Sm3ThP4 (Cmmm, #65)
functional: r²SCAN, with independent particles
film's extinction coefficient k at 365 nm: 1.60
film's refractive index n at 365 nm: 2.97

NaSiC2 (F-43m, #216)
functional: r2SCAN
volume: 15 Å³/atom

YSc6Se8 (Fm-3m, #225)
functional: r2SCAN
shear modulus: 50 GPa
Young's modulus: 122 GPa

Ac4SbS3 (C2/m, #12)
functional: r²SCAN, from the optical spectrum
plasma energy of the free electrons: 3.65 eV

Sc2TcNi (P4/mmm, #123), (001) slab
functional: r2SCAN
work function: 3.8 eV

ScAs (P63/mmc)
functional: r2SCAN
volume: 21 Å³/atom
lab value: ScAs (Fm-3m): volume = 20.39 Å³/atom (diffraction)

YPtCu (Pnma, #62)
functional: MS2
density: 10.49 g/cm³
states at Fermi level: 0.48 per eV per atom

Mg6Sn2Sb (P-3m1), (10-10) surface
functional: r2SCAN
surface energy: 0.4 J/m2

NiGeO3 (R-3, #148), temperature: 300
functional: Boltzmann equation in r²SCAN+U
mean width of the phonons, as a share of their frequency, at 300 K by the Boltzmann equation in r2SCAN+U: 1.24 %
share of the lattice thermal conductivity that is tunnelling between modes at 300 K by the Boltzmann equation in r2SCAN+U: 1.69 %

Sr3Ge2P2 (P21/m, #11), (10-1) slab
functional: r²SCAN+rVV10
surface energy: 0.6 J/m2

CsPbSb (P3m1, #156), temperature: 600, bands: hse06, carriers: holes, doping: 19
functional: AMSET without the carriers' screening of phonons (r²SCAN's bands fitted to HSE06's, with spin-orbit coupling)
mobility of holes at 600 K by AMSET: 132 cm²/(V s)
mobility of holes at 600 K by AMSET along the second-best axis: 160 cm²/(V s)
share of polar phonons in the pure crystal's scattering of holes at 600 K: 86 %
rate at which polar phonons scatter holes in the pure crystal at 600 K: 51.9 per ps
mobility with 10¹⁹ holes per cm³ at 600 K by AMSET: 100 cm²/(V s)
conductivity with 10¹⁹ holes per cm³ at 600 K by AMSET: 169 S/cm

Re4Al3 (P4/nmm, #129)
functional: r2SCAN
density: 13.87 g/cm³
energy above competing phases: 9 meV/atom
cohesive energy: 6.18 eV/atom
states at Fermi level: 0.29 per eV per atom

Cr4AlB4 (Immm)
functional: r2SCAN
shear modulus: 215 GPa
Young's modulus: 499 GPa

Sc4MgP4S (I4/mmm, #139)
functional: r2SCAN
density: 3.20 g/cm³
energy above competing phases: 31 meV/atom
cohesive energy: 5.09 eV/atom
states at Fermi level: 0.07 per eV per atom

ScNbN (P4/mmm)
functional: PBEsol
shear modulus: 91 GPa
Young's modulus: 235 GPa

Rh3InBi2 (P-6m2), (0001) surface
functional: r²SCAN+rVV10
work function: 4.2 eV

InGa5N6 (P-4m2), temperature: 300
functional: Boltzmann equation in PET-MAD, on a structure that the potential relaxed and DFT didn't
share of the lattice thermal conductivity that is tunnelling between modes at 300 K by the Boltzmann equation in a learned potential: 0.16 %
share of the heat-carrying phonons' scattering that is by four-phonon collisions at 300 K by the Boltzmann equation in a learned potential: 4.7 %
free path beyond which half of the heat is carried at 300 K by the Boltzmann equation in a learned potential: 148.3 nm
lattice thermal conductivity along a at 300 K by the Boltzmann equation in a learned potential: 112.62 W/(m K)
lattice thermal conductivity along b at 300 K by the Boltzmann equation in a learned potential: 112.62 W/(m K)
lattice thermal conductivity along c at 300 K by the Boltzmann equation in a learned potential: 61.50 W/(m K)

Ga2GeSi2As2Se2 (C2, #5)
functional: r²SCANh
volume: 23 Å³/atom

Na3SnBi2 (Fmmm, #69)
functional: r²SCAN+rVV10
magnetic moment: 0.0 μB/atom

AgAlGeO4 (I-4)
functional: r²SCAN+rVV10
shear modulus: 26 GPa
Young's modulus: 71 GPa

Li18ZnNi3Mn4(CO3)8F18 (P3, #143)
functional: r2SCAN
remark: the magnetic order is undecided
largest atomic moment: 4.22 μB
magnetisation: 0.03 T
lead of parallel spins over the best other order: -11 meV per magnetic atom

Ta4V2C (Fd-3m, #227)
functional: r2SCAN
formation energy: -0.3 eV/atom

CoO(OH) (cobalt(III) oxyhydroxide) (R3m, #160)
functional: r2SCAN
volume: 8 Å³/atom
lab value: CoO(OH) (P63/mmc): volume = 7.77 Å³/atom (diffraction)

Al5Sb3Te3 (Pmm2), temperature: 300
functional: r²SCAN+rVV10
lattice thermal conductivity in its best direction at 300 K by the Boltzmann equation in r2SCAN: 12.95 W/(m K)
mean lattice thermal conductivity with one isotope of each element at 300 K by the Boltzmann equation in r2SCAN: 8.89 W/(m K)
share of the heat-carrying phonons' scattering that is by four-phonon collisions at 300 K by the Boltzmann equation in r2SCAN: 16.7 %
free path beyond which half of the heat is carried at 300 K by the Boltzmann equation in r2SCAN: 55.6 nm
lattice thermal conductivity along a at 300 K by the Boltzmann equation in r2SCAN: 12.95 W/(m K)
lattice thermal conductivity along b at 300 K by the Boltzmann equation in r2SCAN: 5.58 W/(m K)